DFT results

| formula | symmetry | case | experiment | functional | remark | result |
|---|---|---|---|---|---|---|
| L11 CuPt | R-3m | Sn-for-Pt substitution, 25% Sn doping | - | PBEsol | - | density of electronic states g(E) within roughly 0.4 eV on either side of the Fermi level 0.325 states/eV per atom |
| Ag2BiF8 | C2/m | - | - | rev-vdW-DF2 | - | density of electronic states g(E) within roughly 0.4 eV on either side of the Fermi level 0.381 states/eV per atom |
| O4PtRb3 | I4/mmm | - | - | r2SCAN | - | density of electronic states g(E) within roughly 0.4 eV on either side of the Fermi level 0.953 states/eV per atom |
| Nb5Si3 | P63/mcm | Pb substituting for Si, 1 in 12 | - | r²SCAN+SOC | doubtful: the average over energy may be far from the value at the Fermi level itself, and can even change the other way | density of electronic states g(E) within roughly 0.4 eV on either side of the Fermi level 0.545 states/eV per atom |
| Y6As2Sb3Bi | P-1 | neutral Bi-on-Sb antisite (site 1 of 2), 36-atom cell | - | HSE06 | - | density of electronic states g(E) within roughly 0.4 eV on either side of the Fermi level 0.096 states/eV per atom |
| TaCo2Al | Fm-3m | - | ordered moment 0.75 μB (for Co) | LAK | - | density of electronic states g(E) within roughly 0.4 eV on either side of the Fermi level 0.209 states/eV per atom; spin polarization near the Fermi level 94.78 %; largest on-site spin moment 1.263 μ_B |
| NiPdZn5 | P4/mmm | - | - | r2SCAN | - | density of electronic states g(E) within roughly 0.4 eV on either side of the Fermi level 0.338 states/eV per atom |
| β-Mn-type Al2CMo3 | - | - | - | MS1 | - | density of electronic states g(E) within roughly 0.4 eV on either side of the Fermi level 0.632 states/eV per atom |
| Al4InSr2Zn3 | C222 | Ga-for-Zn substitution (4-fold site), site fraction 1/9 | - | PBEsol | - | density of electronic states g(E) within roughly 0.4 eV on either side of the Fermi level 0.320 states/eV per atom |
| Ni9Ge2As | P4/mmm | - | - | r²SCAN-L | doubtful: the average over energy may be far from the value at the Fermi level itself, and can even change the other way | density of electronic states g(E) within roughly 0.4 eV on either side of the Fermi level 0.674 states/eV per atom |
| NSc8Se7 | I4/mmm | well-separated dopants | - | r2SCAN | - | density of electronic states g(E) within roughly 0.4 eV on either side of the Fermi level 0.545 states/eV per atom |
| SrPtPd2As | C2/m | - | - | BEEF-vdW | - | density of electronic states g(E) within roughly 0.4 eV on either side of the Fermi level 0.466 states/eV per atom |
| Co3GeNiSi | Pmn2_1 | - | - | SOGGA | - | density of electronic states g(E) within roughly 0.4 eV on either side of the Fermi level 0.881 states/eV per atom; spin polarization near the Fermi level -23.29 %; largest on-site spin moment 0.589 μ_B |
| F6HHgLi2 | C2/m | - | - | vdW-DF2 | - | density of electronic states g(E) within roughly 0.4 eV on either side of the Fermi level 0.229 states/eV per atom |
| Ca2MgPt7P3 | I-4m2 | neutral Mg interstitial, 26-atom cell | - | MS-B86bl | - | density of electronic states g(E) within roughly 0.4 eV on either side of the Fermi level 0.301 states/eV per atom |
| MgRhRuZr | P4mm | - | - | HLE17 | - | density of electronic states g(E) within roughly 0.4 eV on either side of the Fermi level 0.412 states/eV per atom |